First-principles data

With Stillinger-Weber (force field), we obtain for ordered ZnS0.8Se0.2 in R3m ([0001] axis strained uniaxially by -1%) a cell volume per atom of 20.4 Å3/atom. With GW (G0W0@PBE), we obtain for ordered Mo0.5W0.5S2 in P-6m2 a computed band gap of 1.38 eV. Experiment gives Mo0.5W0.5S2 (alloy, P63/mmc) a band gap of 1.4 eV (photoluminescence at ambient conditions). With HSE06@PBE, we obtain for CaCl2 in P42/mnm a computed band gap of 6.89 eV. In the lab, CaCl2 (Pnnm) shows a band gap of 10.5 eV (single crystal, XPS and quantum yield). Calculations on Ti2HfO6 in C2 with WC (remark: doubtful: it includes the strain energy of another functional's geometry) yield a formation enthalpy of -3.10 eV per atom. With LDA, we obtain for GeScSb3S7 in P3m1 (-1% uniaxial strain along [0001]) a ΔE vs. the undeformed cell of 0.304 meV/atom and a uniaxial stress (tension positive) of -0.467 GPa. With PBE+U, we obtain for In16NiPt6Eu2 in Cmmm a cell length a of 12.26 angstrom, a lattice parameter b of 20.49 angstrom and a c-axis length of 4.519 angstrom. Calculations on SnGe in F-43m with rev-vdW-DF2 (remark: doubtful) yield a DOS within ~0.2 eV of EF of 0.059 states/eV per atom. With PBEsol, we obtain for ThGeS in I4/mmm a ρ of 8.605 g/cm^3, a nearest-neighbor distance averaged over all atoms of 2.842 angstrom, a cell length a of 3.920 angstrom, a c-axis length of 16.91 angstrom and an average nearest-neighbor distance at the 9-coordinate S site of 3.160 angstrom. Measurements on it find a = 3.941, c = 17.14 Å (diffraction). Measurements on ThGeS (tetragonal, P4/nmm) find a density of 8.32 g/cm³ (powder, directly measured density). Calculations on MnP-type PtGe in Pnma (+4.5% shear, axes [001] and [010]) with SevenNet-l3i5 (machine-learned potential) yield a ΔE vs. the undeformed cell of 2.641 meV/atom and a shear component of the stress tensor of 1.098 GPa. With rSCAN, we obtain for NbPBr in P-6m2 (remark: doubtful: it includes the strain energy of another functional's geometry) a formation enthalpy of -0.51 eV per atom. Calculations on Al3LuO6 in R3 with PBE yield a directionally averaged hole effective mass (harmonic mean) of 2.424 m₀. With PET-OMat-S (machine-learned potential), we obtain for Cu5Ni5La2 in Amm2 (remark: without LO-TO splitting) a highest phonon wavenumber at q = 0 (without LO–TO splitting) of 291 cm^-1.